Benchmark for C10H8IN3NiO (C2/m)

Volume
- calculated, r2SCAN+rVV10: 11.77 Å³/atom
- measured: 12.31 Å³/atom (100 K, diffraction)